Computed values

compound  space group  case  functional  remark  result  measured
orthorhombic CuRu6Ta5 (001) surface  Immm, orthorhombic  d_slab = 13.1 Å  DFT-HSE06  doubtful: it includes the strain energy of another functional's geometry  specific surface energy 2.8 J/m²  -
orthorhombic Co3MnB2 (110) surface  Fmm2, orthorhombic  d_slab = 5.4 Å  HSE03  -  calculated band-gap energy 0.0 eV  -
HfGe  Fm-3m  -  DFT-PBEsol  -  calculated band-gap energy 0.0 eV  HfGe (Pnma): band gap = 0 eV (metallic, no gap)
tetragonal PtFeZr2Sb2  I-42d, tetragonal  Ru_Fe center, 1 of 4 replaced  DFT-r2SCAN  -  unit cell dimension a 6.278 Å; c 12.46 Å; ⟨dNN⟩ (dopant site, 8-fold coordination) 2.711 Å; relative change in mean atomic volume 1.320 %  -
tetragonal CuRh (001) surface  I4_1/amd, tetragonal  d_slab = 11.1 Å  DFT (LDA)  -  calculated band-gap energy 0.0 eV  -
tetragonal CuNiRu2 (110) surface  P4/mmm, tetragonal  d_slab = 7.2 Å  DFT-HSE06  doubtful: it includes the strain energy of another functional's geometry  specific surface energy 2.7 J/m²  -
In7GaSe5S3  Pm  sheet, 2 layers  BEEF-vdW  doubtful  E_vac − E_CBM 4.7 eV  -
tetragonal In2Pd4Ca (100) surface  P4_2/mnm, tetragonal  d_slab = 7.8 Å  optB88-vdW  doubtful: it includes the strain energy of another functional's geometry  specific surface energy 1.2 J/m²  -
rhombohedral CoTlB2O6  R-3, rhombohedral  Ni_Co center, 1 of 4 replaced  r2SCAN+rVV10  doubtful: the cells may be in different spin or electronic states, so their differences needn't come from the stated change  substitutional energy 2.4 eV  -
rhombohedral W5Nb2 (0001) surface  R-3m, rhombohedral  d_slab = 12.9 Å  DFT-PBEsol  -  specific surface energy 3.7 J/m²  -
tetragonal FeKO2  I-42d, tetragonal  -  DFT-r2SCAN  -  maximum site-projected spin moment 3.645 μ_B  FeKO2 (Pbca): ordered moment = 3.91 μB (for Fe)
trigonal Pt2RhMg3  P-3m1, trigonal  V_Pt^0 center (site 2 of 3), cell size N_atoms = 48  DFT-HSE06  -  average DOS within approximately ±0.4 eV of the Fermi level 0.193 states/eV per atom  -